Calculations on ThUPt4 (space group P4/nmm) with r2SCAN yield a largest atomic moment of 1.84 μB, a magnetisation of 0.00 T, a size of the spin polarisation at Fermi level of 0.0 % and a lead of parallel spins over the best other order of -223 meV per magnetic atom.
Calculations on FeRu3Si4 (space group P4/mmm, tetragonal) with r2SCAN (remark: the magnetic order is undecided) yield a largest atomic moment of 0.71 μB, a magnetisation of 0.06 T, a size of the spin polarisation at Fermi level of 27 % and a lead of parallel spins over the best other order of 1 meV per magnetic atom.
With r2SCAN, we obtain for PrFeB4 (space group Pbam) (remark: 4f moments left out) a largest atomic moment of 2.21 μB, a magnetisation of 0.36 T, a size of the spin polarisation at Fermi level of 25 % and a lead of parallel spins over the best other order of 7.9 meV per magnetic atom.
Calculations on Ti4MoSiSb2 (space group I4/mcm, tetragonal) with r2SCAN (remark: the magnetic order is undecided) yield a largest atomic moment of 0.11 μB, a magnetisation of 0.05 T, a size of the spin polarisation at Fermi level of 7 % and a lead of parallel spins over the best other order of 2 meV per magnetic atom.
With r2SCAN, we obtain for LiGdPt2P2 (space group P-3m1) a largest atomic moment of 7.04 μB, a magnetisation of 0.00 T, a size of the spin polarisation at Fermi level of 0.0 % and a lead of parallel spins over the best other order of -4 meV per magnetic atom.
Calculations on La2NiO4 (space group Immm) with r2SCAN+U yield a largest atomic moment of 1.60 μB, a magnetisation of 0.00 T and a lead of parallel spins over the best other order of -122 meV per magnetic atom. In the lab, La2NiO4 (P42/ncm) shows an ordered moment of 1.7 μB (for Ni, roughly).
Calculations on Ce2Ni7RhP (space group Amm2, orthorhombic) with r2SCAN (remark: the magnetic order is undecided) yield a largest atomic moment of 0.09 μB, a magnetisation of 0.00 T, a size of the spin polarisation at Fermi level of 12 % and a lead of parallel spins over the best other order of 0.0 meV per magnetic atom.
With r2SCAN, we obtain for Cu2Al2HTe4 (space group P1) (remark: the magnetic order is undecided) a largest atomic moment of 0.15 μB, a magnetisation of 0.00 T, a size of the spin polarisation at Fermi level of 0.0 % and a lead of parallel spins over the best other order of -2.4 meV per magnetic atom.
Calculations on ZrCoSn (space group P-62m, hexagonal) with r2SCAN yield a largest atomic moment of 1.33 μB, a magnetisation of 0.00 T, a size of the spin polarisation at Fermi level of 0.0 % and a lead of parallel spins over the best other order of -90 meV per magnetic atom.
With r2SCAN+rVV10, we obtain for Ti4Bi2H (space group I4/mmm) a largest atomic moment of 0.27 μB, a magnetisation of 0.00 T, a size of the spin polarisation at Fermi level of 0.0 % and a lead of parallel spins over the best other order of -4 meV per magnetic atom.
With r2SCAN, we obtain for MnBi2 (space group I4/mcm, tetragonal) a largest atomic moment of 4.10 μB, a magnetisation of 0.00 T, a size of the spin polarisation at Fermi level of 0.0 % and a lead of parallel spins over the best other order of -11 meV per magnetic atom.
With r2SCAN, we obtain for GdNiIn (space group P-62m, hexagonal) a largest atomic moment of 7.15 μB, a magnetisation of 1.42 T, a size of the spin polarisation at Fermi level of 4 % and a lead of parallel spins over the best other order of 17 meV per magnetic atom.
With r2SCAN, we obtain for EuScF5 (space group Immm, orthorhombic) (remark: the magnetic order is undecided) a largest atomic moment of 6.72 μB, a magnetisation of 0.66 T and a lead of parallel spins over the best other order of 0.0 meV per magnetic atom.
Calculations on VGa4 (space group Im-3m, cubic) with r2SCAN yield a largest atomic moment of 0.61 μB, a magnetisation of 0.10 T, a size of the spin polarisation at Fermi level of 31 % and a lead of parallel spins over the best other order of 2 meV per magnetic atom.
Calculations on Y2In (space group P6_3/mmc, hexagonal) with PBE yield a largest atomic moment of 0.16 μB, a magnetisation of 0.06 T, a size of the spin polarisation at Fermi level of 38 % and a lead of parallel spins over the best other order of 2 meV per magnetic atom.
With r2SCAN, we obtain for Co2TaSn (space group Fm-3m) a largest atomic moment of 1.45 μB, a magnetisation of 0.60 T, a size of the spin polarisation at Fermi level of 90 % and a lead of parallel spins over the best other order of 44.3 meV per magnetic atom.